Calculated properties

crystal	symmetry	system	measured	theory	remark	result
Al3InGa4As8	P3m1	-	-	GFN1-xTB (tight binding)	-	average volume per atom 23 Å³/atom
PbSn₃O₄	No. 38	atomically thin sheet, 2 ML	-	LAK	doubtful	CBM depth below vacuum 2.4 eV
alpha-quartz SiO₂(0001) surface	-	film thickness 10.9 Å	-	DFT-PBEsol	-	⟨dNN⟩ 1.599 Å; vertical distance between the film's topmost and bottommost nuclei 10.00 Å; shortest interatomic distance 1.525 Å
Sc₃InN₄	No. 47	cadmium substitutional on indium (Cd_In), substituted fraction x = 1/4	-	MS2	doubtful	net μ_spin per cell 0.405 Bohr magnetons; maximum atom-resolved spin moment 0.067 Bohr magnetons
TiNb(100) surface	No. 65	film thickness 9.8 Å	-	revPBE+SOC	-	density of states within about 0.2 eV of the Fermi energy 1.478 states/eV per atom
Bi₃AsSe₆	No. 8	atomically thin sheet, 1-layer-thick film	-	DFT (LDA)	doubtful	ionization potential 5.7 eV
alpha-WO₃(100) surface	No. 130	film thickness 13.2 Å	-	DFT-PBE	-	ionization potential 8.7 eV
Pt2GeSi	Pmn21	(100) surface, 3.7 Å film	-	DFT-PBE	-	surface energy σ 0.8 J m-2
GeSb₂Se₄	No. 166	neutral missing germanium atom (v_Ge), 28-atom host supercell	-	SCAN	-	density of states within about 0.4 eV of the Fermi energy 0.371 states/eV per atom
MgZnSSe	No. 24	-	-	LAK	doubtful: it includes the strain energy of another functional's geometry	ΔHf -1.3 eV/atom
Fe₂Co₃Cu₃	No. 99	neutral missing iron atom (v_Fe) (next to 4 Co and 8 Cu), 32-atom host supercell	-	DFT-PBEsol	-	density of states within about 0.4 eV of the Fermi energy 0.909 states/eV per atom; spin polarization near the Fermi level -51.16 %; net μ_spin per cell 36.57 Bohr magnetons; maximum atom-resolved spin moment 2.659 Bohr magnetons
CuAl5	P2/m	-	-	EAM (force field)	-	G_VRH 44.26 GPa; Young's modulus E in the Hill approximation 118.6 GPa
CsHClF	No. 46	sulfur substitutional on chlorine (S_Cl), substituted fraction x = 1/8	-	r²SCAN+D4	doubtful: it includes the strain energy of another functional's geometry	substitution energy 3.2 eV
Li2CoCl4	Cmmm	Sb substituting for Co, 1 in 4	-	DFT-PBEsol	doubtful: the cells may be in different spin or electronic states, so their differences needn't come from the stated change	relative variation of the volume per atom 3.115 %
KI	No. 71	tellurium substitutional on iodine (Te_I), biaxial ε∥ = -2.25% on (110), doping level 1/16	-	DFT-PBEsol	-	a-axis length 4.849 Å; length of lattice vector b 5.055 Å; c-axis length 6.857 Å; mean dopant–neighbour distance over the 6 closest atoms 3.502 Å; relative variation of the volume per atom 0.592 %
half-Heusler TiNiSn(110) surface	-	film thickness 6.2 Å	-	DFT-PBE	-	computed bandgap energy 0.0 eV
Be₅O₄S	No. 160	arsenic substitutional on sulfur (As_S), substituted fraction x = 1/4	-	vdW-DF2	doubtful: it includes the strain energy of another functional's geometry	substitution energy 3.6 eV
Nb₄V₂C₃	No. 12	tungsten substitutional on vanadium (W_V), 25% W substitution	-	r²SCAN+D3(BJ)-ATM+SOC	-	density of states within about 0.4 eV of the Fermi energy 0.448 states/eV per atom
BaCO₃(112̄0) surface	No. 160	film thickness 5.4 Å	-	DFT-PBE	-	surface energy σ 0.4 J m-2
Sn₃S₅Se	No. 156	-	-	DFT-HSE06	-	computed largest spacing between adjacent energy levels near the Fermi level 1.500 eV; computed gap between the highest occupied and lowest unoccupied levels 1.500 eV
PbMg₅S₂Se₄	No. 8	-	-	DFT-PBEsol	-	computed bandgap energy 1.5 eV
Nb₃MoN₄	No. 25	antimony substitutional on niobium (Sb_Nb) (site 3 of 3), 8.33% Sb substitution	-	DFT-PBE	-	density of states within about 0.4 eV of the Fermi energy 0.283 states/eV per atom
TiZrGeSi₃	No. 21	-	-	DFT-PBEsol	-	ΔHf -0.6 eV/atom
Ca₃Ag₃P₂Bi	No. 143	silicon substitutional on phosphorus (Si_P) (next to 3 Ag and 6 Ca), substituted fraction x = 1/6	-	PET-OMAD-S (machine-learned potential)	-	substitution energy 1.3 eV
Pd₂Ga(001) surface	No. 62	film thickness 3.9 Å	-	r²SCAN+rVV10	doubtful: it includes the strain energy of another functional's geometry	surface energy σ 1.8 J m-2
A15 Zr₃Au	-	-	volume 20.64 Å³/atom (diffraction)	EAM (force field)	-	average volume per atom 23 Å³/atom
orthorhombic FeS₂	-	neutral missing iron atom (v_Fe), 48-atom host supercell	-	DFT-r2SCAN	-	net μ_spin per cell 2 Bohr magnetons; maximum atom-resolved spin moment 0.627 Bohr magnetons
Ga₃AlP₄	No. 38	indium substitutional on gallium (In_Ga) (site 2 of 2), substituted fraction x = 1/12	-	DFT-PBEsol	-	computed largest spacing between adjacent energy levels near the Fermi level 1.384 eV; computed gap between the highest occupied and lowest unoccupied levels 1.384 eV
Ti₄TaNbRu₆	No. 38	-	-	PW91	doubtful: it includes the strain energy of another functional's geometry	ΔE_mix vs. Cmmm Ti₂TaRu₃ and Cmmm Ti₂NbRu₃ -0.445 meV per atom
Mg2SnBr6	C2/m	-	-	HSE06@PBE	-	computed min. direct gap 3.888 eV
Al₅PAs₃Sb(112̄0) surface	No. 160	film thickness 4.0 Å	-	DFT (LDA)	-	⟨dNN⟩ 2.382 Å; vertical distance between the film's topmost and bottommost nuclei 3.051 Å; shortest interatomic distance 2.282 Å
Pb₂CdI₆	No. 156	silver substitutional on lead (Ag_Pb) (site 1 of 2), substituted fraction x = 1/8	-	rev-vdW-DF2	-	a-axis length 4.412 Å; c-axis length 20.98 Å; mean dopant–neighbour distance over the 6 closest atoms 3.014 Å; relative variation of the volume per atom -1.768 %